Simulation summary

Crystal  Space group  Case  Theory  Result
Ca3PI3  I4132  -  an estimate of Ce³⁺'s light (r²SCAN+U ΔSCF and a learned potential's force constants, scaled to measurement)  estimated Ce³⁺ 5d–4f photoluminescence (PL) energy 2.41 eV
SrCa12Bi4Se2Br10  I4/mmm  Na on Ca's site  r²SCAN, against HSE06's band edges  acceptor level above the VBM 0.11 eV; ionisation energy of the defect's deepest level with respect to the closer band edge 0.11 eV